Simulation summary

crystal; symmetry; system; functional; remark; result; experimental value
L12 YIn3; -; -; SevenNet-0 (machine-learned potential); -; V/N 25.2 Å³ per atom; volume 24.33 Å³/atom (diffraction)
CaGeSe3; -; 2D form; DFT (PBEsol); doubtful; workfunction 6.61 eV; -
InGa3As2Sb2; Pm; applied [001]–[010] shear of +2.25%; revPBE; doubtful; average DOS within approximately ±0.2 eV of the Fermi level 0.060 states/eV per atom; -
GeSi3O8; C2; -; DFT (r2SCAN); -; V/N 14.4 Å³ per atom; -
Cs2Li2SiO4; P-1; -1.2% biaxial strain in the (100) plane; DFT (PBE); -; "direction-averaged hole mass mh (harmonic mean) 4.118 m₀; ΔE vs. the undeformed cell 1.335 meV per atom; average in-plane stress (σxx + σyy)/2 (tensile > 0) -0.895 GPa"; -
rock-salt SrSe; Fm-3m; -; DFT (r2SCAN); -; V/N 30.9 Å³ per atom; volume 30.23 Å³/atom (diffraction)
Mg3S2Se; P3m1; -; DFT (PBEsol); -; "volumetric mass density 2.524 g cm⁻³; ⟨dNN⟩ 2.464 Å; lattice parameter along the a axis 4.059 Å; unit-cell edge length c 9.960 Å; average nearest-neighbor distance at the 4-coordinate Mg site 2.488 Å"; -
As4Se3S3; -; sheet, +2% uniaxial strain along a shortest lattice vector; GLLB-SC; -; electron band mass 0.99 m₀; -
Rb2BiNbO6; Fm-3m; -; DFT (r2SCAN); -; V/N 14.0 Å³ per atom; -
LaGaO3; I4/mcm; lattice parameters set to LaAlO3 values; hybrid DFT (HSE06); -; theoretical E_gap 5.01 eV; unstrained LaGaO3 (Pnma): band gap 4.4 eV
Ga2CS; P3m1; -; DFT (PBE); -; electron band mass 0.15 m₀; -
KNbO3; R-3; -; HSE06+D3(BJ); -; theoretical E_gap 5.49 eV; -
AuCuFe2As2; P-4m2; -; PET-OMat-S (machine-learned potential); without LO-TO splitting; highest Γ-point phonon frequency 253 cm-1; -
gamma′-Ni4N; -; -; DFT (PBEsol); -; "average DOS within approximately ±0.2 eV of the Fermi level 1.531 states/eV per atom; spin polarisation near the Fermi level -46.92 %; maximum local spin moment 0.660 Bohr magnetons"; -
Al2NP; P3m1; (0001) plane strained biaxially by +1.5%, remaining dimensions unchanged; HSE06+D3(BJ); -; theoretical minimum direct band gap 0.279 eV; -
WMoN2; Pmm2; +2% biaxial strain in the (001) plane; DFT (PBE); -; "maximum first-shell N–neighbour separation r_max 2.245 Å; ε⊥ (normal to the (001) plane) -1.243 %"; -
AlB2-type VB2; P6/mmm; -; PW91; -; "average DOS within approximately ±0.2 eV of the Fermi level 0.406 states/eV per atom; average band velocity magnitude at EF 4.900 10⁵ m/s"; -
Mn3Ni3Sn2; Pm; +2.4% uniaxial strain along [100]; DFT (PBE); -; theoretical E_gap 0.00 eV; -
SnGe3Si2N8; Pm; -; HSE06@PBE; -; theoretical E_gap 3.74 eV; -
Si2GeO6; C2; -; DFT (r2SCAN); -; theoretical minimum direct band gap 5.488 eV; -
LuInGa2O6; R3; -; MACE-MPA-0 (machine-learned potential); -; "Hill shear modulus 71.49 GPa; Young's modulus (Voigt–Reuss–Hill average) 188.8 GPa; C11 293.2 GPa; C12 148.6 GPa; C13 114.5 GPa; C33 250.3 GPa"; -
EuNb2O6; P4/mmm; -; MACE-MPA-0 (machine-learned potential); -; E_form -2.93 eV atom⁻¹; -
Al7P3As2Sb2; R3m; (0001) plane strained biaxially by -4.5%, remaining dimensions unchanged; GFN1-xTB (tight binding); -; "ΔE vs. the undeformed cell 52.51 meV per atom; average in-plane stress (σxx + σyy)/2 (tensile > 0) -9.340 GPa"; -
zinc-blende MgSe; F-43m; -; DFT (r2SCAN); -; "polycrystalline Poisson's ratio ν (Hill average) 0.341; polycrystalline P-wave velocity 4.762 km s⁻¹; aggregate shear-wave velocity VS 2.340 km s⁻¹; θD^el 263.4 K"; -
ZnSnBi2; R3m; -; PET-MAD-S 1.6 (machine-learned potential); -; "Hill shear modulus 17.01 GPa; Young's modulus (Voigt–Reuss–Hill average) 44.18 GPa; C11 68.11 GPa; C12 27.54 GPa; C13 19.94 GPa; C33 59.58 GPa"; -
alpha-Ge3N4; -; ε_biax = +1% in the (0001) plane; HSE06@PBE; -; theoretical minimum direct band gap 3.521 eV; -
hexagonal GaP; -; ε_biax = -1% in the (0001) plane; GW (G0W0 from PBE); -; theoretical E_gap 2.06 eV; GaP (P63mc): band gap 2.19 eV (nanostructure, film, 10 K, photoluminescence excitation)
alumotantite (AlTaO4); -; -; DFT (PBE); doubtful: the k-points may have missed a band edge, or a crossing of bands; direction-averaged hole mass mh (harmonic mean) 1.512 m₀; -
Hg2O; Pn-3m; -; rev-vdW-DF2; doubtful; average DOS within approximately ±0.2 eV of the Fermi level 0.295 states/eV per atom; -
rutile MgF2; P42/mnm; -0.8% biaxial strain in the (001) plane; DFT (PBE); without LO-TO splitting; highest Γ-point phonon frequency 503 cm-1; unstrained MgF2 (rutile, P42/mnm): highest zone-centre phonon 511.2 cm⁻¹ (single crystal, 300 K, Raman spectroscopy)
Gd2O3; Ia-3; -; DFT (r2SCAN); -; maximum local spin moment 6.854 Bohr magnetons; -
InGaPAs; P3m1; uniaxial ε_[0001] = -3%, ε⊥ = 0; PET-OMat-S (machine-learned potential); without LO-TO splitting; highest Γ-point phonon frequency 343 cm-1; -